crystal & symmetry & case & functional & remark & result & lab value \\
\hline
Cr$_{2}$S$_{3}$ (chromic sulfide) & R-3 & - & DFT (PBEsol) & - & highest spin moment of any atom 2.354 μ_B & ordered moment 1.72 μB (β, for Cr, 4.2 K, Cr I site) \\
Fe1 La2 O2 S2(010) & C2/m & 5.8 Å thick & DFT (PBE) & - & highest spin moment of any atom 3.444 μ_B & - \\
cubic zinc monoselenide & - & indium at the zinc position (In$_\text{Zn}$), 1 in every 16 substituted & DFT (PBEsol) & - & highest spin moment of any atom 0.187 μ_B & - \\
CoCl$_{2}$ (cobaltous chloride) & P-3m1 & free-standing 2D crystal, N = 2 layers & HSEsol & - & highest spin moment of any atom 2.660 μ_B & - \\
CaCuF4 & I4/mcm & - & DFT (PBE) & - & highest spin moment of any atom 0.704 μ_B & - \\
Cl2 H4 Mn1 O2 & C2/m & - & DFT (r2SCAN) & not the ground state & highest spin moment of any atom 4.140 μ_B & - \\
spinel Fe$_{2}$GaO$_{4}$ & - & - & DFT (PBEsol) & - & highest spin moment of any atom 3.642 μ_B & - \\
Nb1 Ni1 O4(001) & P2/c & 7.5 Å thick & DFT (PBEsol) & - & highest spin moment of any atom 0.692 μ_B & - \\
F6 K2 Mg1 Mn1(110) & C2/m & 12.4 Å thick & DFT (PBE) & - & highest spin moment of any atom 4.138 μ_B & - \\
ilmenite-type nickel titanium trioxide & - & - & AM05 & - & highest spin moment of any atom 1.479 μ_B & ordered moment 2.3 μB (for Ni, neutron diffraction) \\
wurtzite aluminium nitride & P6$_{3}$mc & neutral vacancy on the aluminum sublattice (V$_\text{Al}$), cell size N$_{atoms}$ = 36 & DFT (PBE) & - & highest spin moment of any atom 0.417 μ_B & - \\
monoclinic nickel tungsten oxide(001) & - & 7.3 Å thick & HSEsol & not the ground state & highest spin moment of any atom 1.671 μ_B & - \\
C2 Si1 Ti1 & R3m & neutral vacancy on the titanium sublattice (V$_\text{Ti}$), cell size N$_{atoms}$ = 28 & DFT (PBEsol) & - & highest spin moment of any atom 0.651 μ_B & - \\
MnS (manganous sulfide) & R-3m & - & DFT (r2SCAN) & - & highest spin moment of any atom 4.268 μ_B & MnS (Fm-3m): ordered moment 4.54 μB (powder, for Mn, 4.2 K, neutron diffraction) \\
FeOF (iron(III) oxyfluoride) & Pmn2$_{1}$ & - & DFT (PBEsol) & - & highest spin moment of any atom 3.283 μ_B & FeOF (tetragonal, P42/mnm): ordered moment 4.8 μB (for Fe, neutron diffraction) \\
ReAg2Cl6 & R-3 & - & LAK & - & highest spin moment of any atom 2.605 μ_B & - \\
MnCo2ZnF8 & Pm & - & PBE+U & - & highest spin moment of any atom 4.709 μ_B & - \\
Se3 Te1 Zn4 & P-43m & indium at the zinc position (In$_\text{Zn}$), 1 in every 16 substituted & DFT (PBEsol) & - & highest spin moment of any atom 0.252 μ_B & - \\
ReWS3Se & P3m1 & - & hybrid DFT (HSE06) & - & highest spin moment of any atom 0.662 μ_B & - \\
Al1 C2 Ga1 Mn6 & Fm-3m & - & DFT (PBE) & - & highest spin moment of any atom 1.336 μ_B; formation energy referenced to the Pm-3m phases of Mn$_{3}$AlC and Mn$_{3}$GaC 0.098 meV/atom & - \\
Br4 Cd1 Fe1 & - & free-standing 2D crystal & DFT-LDA & - & highest spin moment of any atom 3.463 μ_B & - \\
NiO (nickelous oxide) & R-3m & - & PBEsol+U & - & highest spin moment of any atom 1.629 μ_B & ordered moment 2 μB (rhombohedral, for Ni, neutron diffraction) \\
NbRh & - & (110) film, about 8 Å thick, with Co for the outermost Rh & DFT (PBEsol) & doubtful & highest spin moment of any atom 0.742 μ_B & - \\
monoclinic Li$_{2}$MnO$_{3}$ & - & - & PBEsol+U & - & highest spin moment of any atom 2.832 μ_B & ordered moment 2.345 μB (for Mn, 6 K, neutron powder diffraction) \\